## Zr₄TiGe₃ in I4/mcm
r2SCAN meta-GGA results
modulus of rigidity: 71 GPa
E-modulus: 181 GPa

## Rb6Al3H4F11 in Pmmm
r2SCAN meta-GGA results
modulus of rigidity: 17 GPa
E-modulus: 42 GPa

## MgMo2O6 in P42/mnm
r2SCAN+rVV10 results
modulus of rigidity: 102 GPa
E-modulus: 259 GPa

## ScTiN₂ in I4₁/amd
r2SCAN meta-GGA results
modulus of rigidity: 191 GPa
E-modulus: 457 GPa

## Ni₁₈TlAl₁₂Te₂ in P4/mmm
r2SCAN meta-GGA results
modulus of rigidity: 44 GPa
E-modulus: 115 GPa

## hafnium vanadate in Pmmn
r2SCAN+U results
modulus of rigidity: 20 GPa
E-modulus: 55 GPa
experiment: HfV2O7 (Pa-3): Young's modulus = 73 GPa (film, nanoindentation)

## HfTaBC in Cmcm
r2SCAN meta-GGA results
modulus of rigidity: 178 GPa
E-modulus: 437 GPa

## LiSr₄AgAs₂Te₂ in Pmmn
r2SCAN+rVV10 results
modulus of rigidity: 30 GPa
E-modulus: 72 GPa

## MnFeCo2Al4 in R-3m
r2SCAN meta-GGA results
modulus of rigidity: 103 GPa
E-modulus: 252 GPa

## Zr₃₅Te in P6̄m2
r2SCAN meta-GGA results
modulus of rigidity: 36 GPa
E-modulus: 95 GPa

## V₃Mo₂Re₄N₈ in P6̄m2
r2SCAN meta-GGA results
modulus of rigidity: 247 GPa
E-modulus: 610 GPa

## VCrB3 in Cmcm
r2SCAN meta-GGA results
modulus of rigidity: 225 GPa
E-modulus: 523 GPa

## NbSi in Pnma
r2SCAN meta-GGA results
modulus of rigidity: 103 GPa
E-modulus: 262 GPa

## AcCuBi₂ in I4/mmm
r2SCAN+rVV10 results
modulus of rigidity: 25 GPa
E-modulus: 67 GPa

## antiperovskite Ca₃BiN in Pm3̄m
r2SCAN meta-GGA results
modulus of rigidity: 52 GPa
E-modulus: 120 GPa

## ScInTe2 in R-3m
r2SCAN meta-GGA results
modulus of rigidity: 22.9 GPa
E-modulus: 56.2 GPa

## GdAg₂₄InAl₆F₄₈ in P1
r2SCAN meta-GGA results
modulus of rigidity: 11 GPa
E-modulus: 30 GPa

## Ta₄Co₈Ga₃Al in Pm3̄m
r2SCAN meta-GGA results
modulus of rigidity: 111 GPa
E-modulus: 284 GPa

## Ba₂TmCu₃O₆ in P4/mmm
r2SCAN meta-GGA results
modulus of rigidity: 48 GPa
E-modulus: 126 GPa

## Pd₂Ti₄N₃ in P3̄m1
r2SCAN meta-GGA results
modulus of rigidity: 103 GPa
E-modulus: 266 GPa

## Rh₂In₃Sb in I4̄m2
r2SCAN meta-GGA results
modulus of rigidity: 43 GPa
E-modulus: 114 GPa

## Sc₄AlN₃ in Cmcm
r2SCAN meta-GGA results
modulus of rigidity: 116 GPa
E-modulus: 276 GPa

## HgCd₂Te₃ in Cmc2₁
r2SCAN+rVV10 results
modulus of rigidity: 13 GPa
E-modulus: 35 GPa

## BaSr₃In₂O₆Cl₂ in Cmm2
r2SCAN+rVV10 results
modulus of rigidity: 41 GPa
E-modulus: 105 GPa